Calculated properties

Crystal	Symmetry	Case	measured	Method	Remark	Result
BiNbI8	C2/m	-	-	PBE+D3(BJ)	doubtful: the gap is so narrow that the bands may be inverted	directional harmonic mean hole mass ⟨1/m$_{h}$*⟩⁻¹ 0.597 m0
trigonal lanthanum yttrium oxide (La$_{5}$YO$_{9}$)	P3m1	+1.5% (11$\bar{2}$0) biaxial strain, out-of-plane dimension fixed	-	GGA-PBE	-	ΔE vs. the undeformed cell 5.193 meV atom⁻¹; average in-plane stress (σ$_{xx}$ + σ$_{yy}$)/2 (tensile > 0) 3.406 GPa
NiAs-type CuSn	-	-	-	GGA-PBEsol	-	ΔE$_{f}$ -0.08 eV/atom
cubic BaZrO$_{3}$	-	-	smallest direct gap 4.89 eV (cubic perovskite, UV-visible transmittance)	LDA (VWN)	-	computed E$_{g}$ (direct) 3.320 eV
SOD-MgO	-	-	-	MACE-MPA-0 (machine-learned potential)	-	energy difference ΔE with respect to the wurtzite phase 59.50 meV atom⁻¹
orthorhombic TaNbAsP	Imm2	+0.75% (001) biaxial strain	-	GGA-PBE	-	⟨v$_{F}$⟩ 3.420 10⁵ m/s; ΔE vs. the undeformed cell 1.882 meV atom⁻¹; average in-plane stress (σ$_{xx}$ + σ$_{yy}$)/2 (tensile > 0) 2.532 GPa
cubic bismuth antimonide (BiSb)	Fm$\bar{3}$m	-	-	GGA-PBE	doubtful	DOS near E$_{F}$ (about ±0.2 eV) 0.168 states/eV per atom; ⟨v$_{F}$⟩ 6.648 10⁵ m/s
trigonal MgZnPI	P3m1	under an applied pressure of 4 GPa	-	GGA-PBEsol	without LO-TO splitting	highest-frequency Γ mode without LO–TO splitting 439 cm-1
inverse perovskite Sc$_{3}$InN	-	-	-	r2SCAN meta-GGA	-	ΔE$_{f}$ -1.30 eV/atom
tetragonal lanthanum iron silicide (LaFeSi)	P4/nmm	-	-	GGA-PBE	-	DOS near E$_{F}$ (about ±0.2 eV) 0.948 states/eV per atom
ScInO3	R-3	-	-	r2SCAN meta-GGA	-	computed band gap E$_{g}$ 3.90 eV
tetragonal calcium titanium ruthenium oxide (Ca$_{2}$TiRuO$_{6}$)	P4/mmm	lattice parameters set to Sr$_{2}$TiRuO$_{6}$ values	-	GGA-PBE	-	DOS near E$_{F}$ (about ±0.2 eV) 0.382 states/eV per atom
BiSbAs2O10	P-1	+1% biaxial strain in the (100) plane	-	WC	doubtful	directional harmonic mean hole mass ⟨1/m$_{h}$*⟩⁻¹ 2.893 m0
orthorhombic PbTiO$_{2}$Se	Pmm2	-	-	GGA-PBEsol	-	atomic volume 17.5 A^3/atom
trigonal intermetallic CdAl$_{2}$	P$\bar{3}$m1	-	-	r2SCAN meta-GGA	-	lowest ω$_{opt}$(Γ) (< 0 if imaginary) 65.06 cm-1
triclinic Zn$_{4}$SnGeSi$_{2}$N$_{8}$	P1	-2% (001) biaxial strain	-	PET-OMat-S (machine-learned potential)	-	ΔE vs. the undeformed cell 9.544 meV atom⁻¹; average in-plane stress (σ$_{xx}$ + σ$_{yy}$)/2 (tensile > 0) -6.614 GPa
orthorhombic Sn$_{2}$GeSiO$_{8}$	Pmmm	+4.5% shear deformation between [010] and [100]	-	GGA-PBEsol	-	m$_{e}$* 0.22 m0
α-PbO	P4/nmm	-	volume 19.64 Å³/atom (diffraction)	r2SCAN+D3(BJ)	-	atomic volume 19.8 A^3/atom
rhombohedral tantalum niobium carbide (Ta$_{5}$Nb$_{3}$C$_{8}$)	R3m	-	-	PET-OMAD-S (machine-learned potential)	-	incompressibility 293 GPa
monoclinic tungsten rhenium tin telluride (WRe$_{2}$SnTe$_{8}$)	Pm	-	-	r2SCAN meta-GGA	-	DOS near E$_{F}$ (about ±0.4 eV) 0.580 states/eV per atom
trigonal Ge$_{3}$Si	P$\bar{3}$m1	ε_[0001] = +0.8%, uniaxial	-	PET-OMAD-S (machine-learned potential)	-	ΔE vs. the undeformed cell 0.638 meV atom⁻¹; uniaxial tensile stress (negative in compression) 1.108 GPa
wurtzite AlAs	-	lattice parameters set to GaAs values	unstrained AlAs (F-43m): band gap 2.16 eV	PBEsol0	-	computed band gap E$_{g}$ 3.02 eV
Sb	P63/mmc	-	volume 25.11 Å³/atom (diffraction)	rev-vdW-DF2	-	atomic volume 28.7 A^3/atom
cubic Ag	Fm$\bar{3}$m	-	volume 17.06 Å³/atom (diffraction)	GGA-PBEsol	-	atomic volume 16.7 A^3/atom
YNi2Ge2	I4/mmm	-	a = 4.042, c = 9.776 Å (ThCr2Si2 type)	GGA-PBE	-	lattice parameter a 4.073 Å; lattice constant c 9.817 Å; theoretical density 7.170 g/cc; average nearest-neighbour interatomic distance 2.516 Å
trigonal bismuth scandium oxide (BiScO$_{3}$)	P3m1	-	-	GGA-PBE	-	computed E$_{g}$ (direct) 1.486 eV
MgLaAlO4	I4mm	-	-	r2SCAN meta-GGA	-	theoretical density 5.027 g/cc; average nearest-neighbour interatomic distance 1.876 Å; lattice parameter a 3.822 Å; lattice constant c 11.50 Å; mean distance between the aluminum site and the 5 closest atoms 2.167 Å
monoclinic Y$_{2}$In$_{3}$BN$_{6}$	Cm	-	-	GGA-PBE	doubtful	directional harmonic mean hole mass ⟨1/m$_{h}$*⟩⁻¹ 1.320 m0
rhombohedral In	R$\bar{3}$m	-	-	DFT-LDA	doubtful	DOS near E$_{F}$ (about ±0.4 eV) 0.410 states/eV per atom; ρ$_{0}$ × λ (∥ c) 6.389 10⁻¹⁶ Ω m²
monoclinic SnSiO$_{4}$	P2	ε_[010] = +1.5%, uniaxial	-	GGA-PBE	doubtful	directional harmonic mean hole mass ⟨1/m$_{h}$*⟩⁻¹ 5.542 m0
Ruddlesden–Popper Li$_{2}$La$_{2}$Ti$_{3}$O$_{10}$	-	under an applied pressure of 8 GPa	-	PET-OMAD-S+D3(BJ) (machine-learned potential)	-	atomic volume 10.4 A^3/atom
rhombohedral intermetallic MnZn$_{3}$	R$\bar{3}$m	-	-	GGA-PBE	not the ground state	theoretical density 7.331 g/cc; average nearest-neighbour interatomic distance 2.666 Å; lattice parameter a 2.714 Å; lattice constant c 26.75 Å; shortest interatomic distance involving Zn 2.650 Å